First-principles data

Within PET-OMat-S (machine-learned potential), Mo2WN3 (P-6m2) is found to have an enthalpy of formation of -0.3 eV atom⁻¹. YMn2O4 (I41/a) was studied in PBE (remark: not the ground state), where its enthalpy of formation equals -2.3 eV atom⁻¹. TbNi4C (P6/mmm) was studied in PBE, where its enthalpy of formation equals -0.3 eV atom⁻¹. Within TPSS, In5PAs4 (I-4m2) (remark: doubtful: it includes the strain energy of another functional's geometry) is found to have an enthalpy of formation of -0.2 eV atom⁻¹. A 2D form of SnSSe was studied in PBE, where its enthalpy of formation equals -0.4 eV atom⁻¹. Within PBE, Rb2Sn2O3 (R-3m) is found to have an enthalpy of formation of -1.4 eV atom⁻¹. MgCuO2 (P3m1) was studied in r2SCAN+rVV10 (remark: doubtful: it includes the strain energy of another functional's geometry), where its enthalpy of formation equals -1.8 eV atom⁻¹. YAl3N4 (P3m1) was studied in PBEsol, where its enthalpy of formation equals -1.4 eV atom⁻¹. Within PBE, Ta4AlC3 MAX phase is found to have an enthalpy of formation of -0.6 eV atom⁻¹. Within PBEsol, MgV2O4 (Cmcm) (remark: doubtful: it includes the strain energy of another functional's geometry) is found to have an enthalpy of formation of -2.4 eV atom⁻¹. WSnC2 (P3m1) was studied in PET-OMat-S (machine-learned potential), where its enthalpy of formation equals 0.8 eV atom⁻¹. GdAuSb2 (P4/nmm) was studied in PBEsol, where its enthalpy of formation equals -0.7 eV atom⁻¹. Within r2SCAN, TiTaNb2N4 (P3m1) is found to have an enthalpy of formation of -1.4 eV atom⁻¹. Within LDA, GaAl2N3 (P3m1) (P3m1 ordering, 33% unlike pairs) (remark: doubtful: it includes the strain energy of another functional's geometry) is found to have an enthalpy of formation of -1.4 eV atom⁻¹. Sn2S3Se (Cm) (Cm ordering, 42% unlike pairs) was studied in PBE+D3(BJ), where its enthalpy of formation equals -0.5 eV atom⁻¹. As measured, LuS (Fm-3m) has a formation enthalpy of -416.6 kJ/mol, or -2.159 eV/atom (powder, 298 K, Knudsen effusion mass spectrometry with Gibbs-Duhem integration). NaCl-type LuS was studied in revPBE (remark: doubtful: it includes the strain energy of another functional's geometry), where its enthalpy of formation equals -1.7 eV atom⁻¹. As measured, CoAl (Pm-3m) has a formation enthalpy of -113 kJ/mol. CoAl (R-3m) was studied in r2SCAN (remark: doubtful: it includes the strain energy of another functional's geometry), where its enthalpy of formation equals -0.2 eV atom⁻¹. HfZrVN3 (P-3m1) (P-3m1 order with 0% unlike pairs) was studied in LDA, where its enthalpy of formation equals -1.9 eV atom⁻¹. LiPtGa2 (Fm-3m) was studied in LDA, where its enthalpy of formation equals -0.7 eV atom⁻¹. Pb2SbVO6 (Amm2) was studied in PBEsol, where its enthalpy of formation equals -1.6 eV atom⁻¹. Within PBEsol, KZn2Ga2 (P4/nmm) (remark: doubtful: it includes the strain energy of another functional's geometry) is found to have an enthalpy of formation of 0.0 eV atom⁻¹. Within PBE, Mn4AsP3 (P-6m2) is found to have an enthalpy of formation of -0.4 eV atom⁻¹. BaCa2PAs (P4mm) was studied in PBEsol, where its enthalpy of formation equals -1.0 eV atom⁻¹. Within revTPSS, HfSSe (R3m) (remark: doubtful: it includes the strain energy of another functional's geometry) is found to have an enthalpy of formation of -1.3 eV atom⁻¹.